DFT-PBEsol gives Fe<sub>5</sub>NiGa<sub>2</sub> (space group I4/mmm) (remark: without LO-TO splitting) a highest Γ-point phonon frequency of 310 1/cm.
DFT (r2SCAN) predicts that Ge<sub>3</sub>C (space group R-3m) (+0.8% (0001) biaxial strain) (remark: without LO-TO splitting) has a highest Γ-point phonon frequency of 648 1/cm.
PET-OMat-S+D3(BJ) (machine-learned potential) predicts that MgTiRhGa (space group F-43m) (remark: without LO-TO splitting) has a highest Γ-point phonon frequency of 341 1/cm.
DFT-PBEsol gives ordered In<sub>0.2</sub>Al<sub>0.8</sub>N (space group R-3m) (remark: without LO-TO splitting) a highest Γ-point phonon frequency of 789 1/cm.
DFT-PBEsol predicts that ScInS<sub>2</sub> (space group R3m) (remark: without LO-TO splitting) has a highest Γ-point phonon frequency of 314 1/cm.
SevenNet-0 (machine-learned potential) predicts that BaRhAs<sub>2</sub> (space group R-3m) (remark: doubtful: it relaxed to a cell whose proportions differ from the given one's by over 8%; without LO-TO splitting) has a highest Γ-point phonon frequency of 154 1/cm.
DFT-PBEsol predicts that CsAlBiH (space group P3m1) (remark: without LO-TO splitting) has a highest Γ-point phonon frequency of 1583 1/cm.
DFT (r2SCAN) predicts that Ti2CuPdAl2 (space group C2/m) (on the lattice of Zr2CuPdAl2) (remark: without LO-TO splitting) has a highest Γ-point phonon frequency of 419 1/cm.
When unstrained RuO2 (rutile, P42/mnm) is measured, the highest zone-centre phonon is 716 cm⁻¹ (single crystal, B2g, highest of Raman-active modes only, Raman scattering). GFN1-xTB (tight binding) gives RuO<sub>2</sub> (ruthenia) (space group P4<sub>2</sub>/mnm) (+1.5% (110) biaxial strain) (remark: without LO-TO splitting) a highest Γ-point phonon frequency of 544 1/cm.
DFT (r2SCAN) predicts that LaAlSe<sub>2</sub> (space group P2<sub>1</sub>/m) (remark: without LO-TO splitting) has a highest Γ-point phonon frequency of 351 1/cm.
rVV10 gives Hf<sub>2</sub>TiSe<sub>4</sub>Te<sub>2</sub> (space group C2/m) (remark: without LO-TO splitting) a highest Γ-point phonon frequency of 242 1/cm.
hybrid DFT (HSE06) gives TaWRu<sub>3</sub> (space group Cmcm) (remark: without LO-TO splitting) a highest Γ-point phonon frequency of 274 1/cm.
hybrid DFT (HSE06) gives RbLi2SbBr6 (space group R-3) (remark: without LO-TO splitting) a highest Γ-point phonon frequency of 257 1/cm.
DFT-PBEsol predicts that Ca<sub>2</sub>Co<sub>4</sub>B<sub>4</sub>ON (space group Cmmm) (+2.4% strain along the [100] axis, no transverse cell relaxation) (remark: without LO-TO splitting) has a highest Γ-point phonon frequency of 1183 1/cm.
DFT (r2SCAN) gives SrPd<sub>2</sub>In (space group P6<sub>3</sub>/mmc) (+1% [11-20] uniaxial strain) (remark: without LO-TO splitting) a highest Γ-point phonon frequency of 184 1/cm.
hybrid DFT (HSE06) gives NbNi<sub>4</sub> (space group I4/m) (remark: without LO-TO splitting) a highest Γ-point phonon frequency of 241 1/cm.
PET-OMat-S (machine-learned potential) predicts that La<sub>3</sub>AuAl<sub>3</sub>Si<sub>2</sub> (space group P-62m) (remark: without LO-TO splitting) has a highest Γ-point phonon frequency of 271 1/cm.
r2SCAN+D3(BJ) predicts that SnBr<sub>4</sub> (tetrabromostannane) (space group I-42m) (remark: without LO-TO splitting) has a highest Γ-point phonon frequency of 270 1/cm.
Experimentally, ZnTe (zinc blende, F-43m) has a highest zone-centre phonon of 177 cm⁻¹ (single crystal, 300 K, off-resonance Raman). DFT (r2SCAN) gives ZnTe (zinc telluride) (space group P3m1) (remark: without LO-TO splitting) a highest Γ-point phonon frequency of 202 1/cm.
DFT-PBEsol gives ordered Mg<sub>0.875</sub>Hg<sub>0.125</sub>O (space group R-3m) (remark: without LO-TO splitting) a highest Γ-point phonon frequency of 664 1/cm.
Experiment gives unstrained Si (Fd-3m) a highest zone-centre phonon of 520 cm⁻¹ (Raman scattering). DFT (r2SCAN) predicts that Si (space group Ia-3) (-2% biaxial strain in the (001) plane) (remark: without LO-TO splitting) has a highest Γ-point phonon frequency of 482 1/cm.
DFT (r2SCAN) gives B<sub>3</sub>N<sub>2</sub>P (space group C222) (external pressure of 6 GPa) (remark: without LO-TO splitting) a highest Γ-point phonon frequency of 1138 1/cm.
DFT-PBEsol predicts that ordered Cd<sub>0.25</sub>Hg<sub>0.25</sub>Zn<sub>0.5</sub>Se (space group Cm) (+1% [100] uniaxial strain) (remark: without LO-TO splitting) has a highest Γ-point phonon frequency of 210 1/cm.
DFT (r2SCAN) predicts that ordered ZnS<sub>0.75</sub>Te<sub>0.25</sub> (space group R3m) (-4.5% [0001] uniaxial strain) (remark: without LO-TO splitting) has a highest Γ-point phonon frequency of 352 1/cm.